Calculated properties

CoCuAl [F-43m]
functional: EAM (force field)
remark: without LO-TO splitting
highest optical phonon frequency at Γ: 265 cm⁻¹

HfMoN2 [#187]
functional: PET-OMat-S (machine-learned potential)
remark: without LO-TO splitting
highest optical phonon frequency at Γ: 597 cm⁻¹

NbMo2 [#69]
functional: PBE
remark: without LO-TO splitting
highest optical phonon frequency at Γ: 229 cm⁻¹

W3Ge2Si4 [#12]
functional: PBE
remark: without LO-TO splitting
highest optical phonon frequency at Γ: 416 cm⁻¹

TiTaRu4Al2 [#166]
functional: PET-OMAD-S (machine-learned potential)
remark: without LO-TO splitting
highest optical phonon frequency at Γ: 318 cm⁻¹

Bi4Te2Se [R-3m]
functional: PBEsol
remark: without LO-TO splitting
highest optical phonon frequency at Γ: 139 cm⁻¹

InGaSSe [#160]
functional: PBE+D3(BJ)
remark: without LO-TO splitting
highest optical phonon frequency at Γ: 292 cm⁻¹

TaVN2 [#187]
functional: PBE
remark: without LO-TO splitting
highest optical phonon frequency at Γ: 627 cm⁻¹

PtNiCu2 [Cm]
functional: EAM (force field)
remark: without LO-TO splitting
highest optical phonon frequency at Γ: 285 cm⁻¹

ScInN2 [#59]
functional: PBE
remark: without LO-TO splitting
highest optical phonon frequency at Γ: 550 cm⁻¹

MgScGaO4 [#160]
functional: PBEsol
remark: without LO-TO splitting
highest optical phonon frequency at Γ: 664 cm⁻¹

TaNb3 [#225]
functional: PET-MAD-S 1.6 (machine-learned potential)
remark: without LO-TO splitting
highest optical phonon frequency at Γ: 185 cm⁻¹

Ti2CO [#166]
functional: PBEsol
remark: without LO-TO splitting
highest optical phonon frequency at Γ: 699 cm⁻¹

Fe2Pt3Ni [#10]
functional: SevenNet-0 (machine-learned potential)
remark: without LO-TO splitting
highest optical phonon frequency at Γ: 188 cm⁻¹

ZrPI [P3m1]
functional: PBE+D3(BJ)
remark: without LO-TO splitting
highest optical phonon frequency at Γ: 320 cm⁻¹

CdHg4Te5 [#160]
functional: Stillinger-Weber (force field)
remark: without LO-TO splitting
highest optical phonon frequency at Γ: 198 cm⁻¹
lab value: Hg0.8Cd0.2Te (alloy, F-43m): highest zone-centre phonon 152 cm⁻¹ (film, 300 K, far-infrared reflectivity)